InGaCdO4 (R3m); LDA; hole effective mass mh* harmonically averaged over directions 0.888 mₑ
strontium pyroniobate (Cmc21), uniaxially strained by -1% along [100]; PBEsol (remark: doubtful); hole effective mass mh* harmonically averaged over directions 1.876 mₑ
Mg3Sc2O6 (R3m); PBEsol; hole effective mass mh* harmonically averaged over directions 1.316 mₑ; Voigt–Reuss–Hill shear modulus 56.74 GPa; Hill-averaged Young's modulus 149.9 GPa; C11 234.7 GPa; C12 135.6 GPa
Cs4CdSc2Cl12 (R-3m); r2SCAN (remark: doubtful); hole effective mass mh* harmonically averaged over directions 1.869 mₑ
Rb3Cl2Br (P-3m1); PBEsol (remark: doubtful); hole effective mass mh* harmonically averaged over directions 2.354 mₑ
CuAgK2Te2 (P-6m2); mBEEF; hole effective mass mh* harmonically averaged over directions 0.175 mₑ
ZnLaMg2P3 (P63/mmc); r2SCAN; hole effective mass mh* harmonically averaged over directions 0.288 mₑ
FeSi2 (Cmce), at 2 GPa; r2SCAN; hole effective mass mh* harmonically averaged over directions 0.262 mₑ [measured: FeSi2 (Cmce) at ambient pressure: hole mass 0.9 m_e (multi-band fit to Udono's measured conductivity)]